First-principles data

compound; space group; system; theory; V/N [Å^3/atom]; experimental value
Pb₃CdS₄; No. 47; biaxially strained by -1% in the (001) plane; r²SCAN; 25; -
Mg₃Zn₅O₈; No. 38; -; DFT-LDA; 11; -
Hf₅ZrN₆; No. 10; biaxially strained by +2% in the (001) plane; PET-OMat-S (machine-learned potential); 12; -
γ-P3N5; Imm2; -; PET-MAD-S 1.6 (machine-learned potential); 9; volume = 9.25 Å³/atom (diffraction)
LiOsCa₂O₆; No. 225; 3 GPa; PET-OMAD-S (machine-learned potential); 11; -
Ca3SiO; Pm-3m; -; GGA-PBEsol; 20; Ca3SiO (Pnma): volume = 20.98 Å³/atom (diffraction)
Sr₂ZrSnO₆; No. 87; biaxially strained by -2% in the (110) plane; rigid-ion Morse (force field); 13; -
Ag; No. 225; -; optB86b-vdW; 17; volume = 17.05 Å³/atom (293 K, diffraction)
La₂PbTiO₆; No. 148; biaxially strained by +2.4% in the (0001) plane; GGA-PBE; 16; -
TaSe2; P63/mmc; -; PBE+D3(BJ); 21; volume = 21.58 Å³/atom (diffraction)
InGaAl₂O₆; No. 146; biaxially strained by +2% in the (0001) plane; SevenNet-l3i5+D3(BJ) (machine-learned potential); 10; -
MnWSb₂; No. 164; 4.5 GPa; GGA-PBE; 20; -
YNi₂B₂C; No. 139; 9 GPa; PET-OMat-S (machine-learned potential); 10; -
PbSnSeTe; No. 123; biaxially strained by -3% in the (001) plane; revTPSS; 29; -
antifluorite K₂O; -; -; r²SCAN; 21; volume = 22.22 Å³/atom (diffraction)
MoVSe₄; No. 65; -; GGA-PBE; 21; -
SrTi₃O₆; No. 155; -; TPSS; 11; -
NaBH4; P42/nmc; started as P-421c; DFT-LDA; 8; -
Sr2ZrRuO6; I4/m; -; GGA-PBEsol; 13; -
Mg₂SnSiN₄; No. 82; biaxially strained by -0.75% in the (100) plane; PET-OMat-S (machine-learned potential); 12; -
Ni₂Pd; No. 164; -; GGA-PBE; 13; -
Ni₂AgCuAl₂; No. 38; biaxially strained by +2.4% in the (001) plane; PET-MAD-S 1.6 (machine-learned potential); 16; -
LiF; No. 225; -; PBEsol+D3(BJ); 8; volume = 8.17 Å³/atom (diffraction)
Ru₃RhCo₂Al₆; No. 65; biaxially strained by -0.8% in the (001) plane; PET-OMat-S (machine-learned potential); 13; -